First-principles data

When CaTiO3 (Pm-3m) is measured, a = 3.897 Å (cubic perovskite). At the LAK level, cubic calcium titanium trioxide shows a cell length a of 3.874 angstrom.
In experiments on La2O2(SO4) (C2/c), a = 14.362, b = 4.288, c = 8.391 Å (single crystal, single-crystal diffraction, on the paper's own axes). According to MS2, La2O2(SO4) (space group C2/c) has a cell length a of 14.373 angstrom, a b lattice parameter of 4.265 angstrom, a c lattice constant of 8.356 angstrom and a lattice angle β of 107.01 degrees.
Experimentally, RuP4 (P-1) has a = 4.713 Å (diffraction, on the paper's own axes). At the HSEsol level, triclinic ruthenium tetraphosphide shows a cell length a of 4.676 angstrom, a b lattice parameter of 7.099 angstrom, a c lattice constant of 7.465 angstrom, an interaxial angle alpha of 111.20 degrees, a lattice angle β of 90.37 degrees and a unit-cell parameter γ of 100.39 degrees.
When RuIn3 (P42/mnm) is measured, a = 7.003, c = 7.247 Å (diffraction). According to DFT (PBE), RuIn3 (space group P42/mnm) has a cell length a of 7.088 angstrom and a c lattice constant of 7.363 angstrom.